Simulation summary

LiAlSi (space group No. 129), Cd substituting for Al, 25% Cd-doped by RPBE+D3 → density of electronic states g(E) within roughly 0.4 eV on either side of the Fermi level 0.213 states/eV per atom
Zr2AlC MAX phase, neutral missing Zr atom, 32-atom simulation cell by LDA → density of electronic states g(E) within roughly 0.4 eV on either side of the Fermi level 0.538 states/eV per atom
MoNiSi (space group F-43m) by r2SCAN → density of electronic states g(E) within roughly 0.4 eV on either side of the Fermi level 0.592 states/eV per atom, degree of spin polarisation around EF 42.82 %, largest local magnetic moment (spin contribution) 1.333 Bohr magnetons
Pt4Ni3 (space group No. 8) by r2SCAN → density of electronic states g(E) within roughly 0.4 eV on either side of the Fermi level 0.882 states/eV per atom, degree of spin polarisation around EF -39.80 %, largest local magnetic moment (spin contribution) 1.001 Bohr magnetons
L12 Fe3Ni (space group Pm-3m) by PBE → density of electronic states g(E) within roughly 0.4 eV on either side of the Fermi level 1.199 states/eV per atom, degree of spin polarisation around EF -44.41 %, largest local magnetic moment (spin contribution) 2.553 Bohr magnetons, isotropically averaged Drude plasma energy 5.953 eV, directionally averaged resistivity–mean free path product 6.287 10⁻¹⁶ Ω m²
Ti5Ge3 (space group No. 193) by PBE → density of electronic states g(E) within roughly 0.4 eV on either side of the Fermi level 0.724 states/eV per atom
pyrite IrO2 by r²SCAN+D3(BJ)-ATM → density of electronic states g(E) within roughly 0.4 eV on either side of the Fermi level 0.614 states/eV per atom
CuGaSSe (space group No. 156) by PBEsol → density of electronic states g(E) within roughly 0.4 eV on either side of the Fermi level 0.269 states/eV per atom
TaNb3C4 (space group No. 187), Hf substituting for Nb (site 2 of 2), substituted fraction x = 1/12 by PBEsol → density of electronic states g(E) within roughly 0.4 eV on either side of the Fermi level 0.376 states/eV per atom
AuCu3-type MgPd3 by PBE → density of electronic states g(E) within roughly 0.4 eV on either side of the Fermi level 0.843 states/eV per atom
Mn3As2 (space group No. 12) by r2SCAN → density of electronic states g(E) within roughly 0.4 eV on either side of the Fermi level 0.599 states/eV per atom, degree of spin polarisation around EF -26.38 %, largest local magnetic moment (spin contribution) 3.986 Bohr magnetons [experiment: ordered moment = 4.48 μB (for Mn, give or take 0.13, the largest of four Mn sites, at 3 K, by neutron diffraction, on a powder)]
NaLiBa2Ca4N2 (space group No. 38) by PBE+D3(BJ) → density of electronic states g(E) within roughly 0.4 eV on either side of the Fermi level 0.675 states/eV per atom
Ta2W2Se5Te3 (space group P3m1), neutral H interstitial, 36-atom cell by PBE+D3(BJ) (remark: doubtful) → density of electronic states g(E) within roughly 0.4 eV on either side of the Fermi level 0.357 states/eV per atom
MoVS4 (space group No. 187) by PBE+D3(BJ) → density of electronic states g(E) within roughly 0.4 eV on either side of the Fermi level 0.292 states/eV per atom, degree of spin polarisation around EF -19.14 %, largest local magnetic moment (spin contribution) 0.696 Bohr magnetons
Hf2Zr2N3 (space group No. 160), C substituting for N (next to 3 Hf and 3 Zr), -0.8% biaxial strain in the (0001) plane (indexed on the ordered cell), 1 in 12 by PBE (remark: doubtful: the average over energy may be far from the value at the Fermi level itself, and can even change the other way) → density of electronic states g(E) within roughly 0.4 eV on either side of the Fermi level 0.456 states/eV per atom
V3Al (space group No. 223), neutral missing vanadium atom, 32-atom simulation cell by PBE → density of electronic states g(E) within roughly 0.4 eV on either side of the Fermi level 1.328 states/eV per atom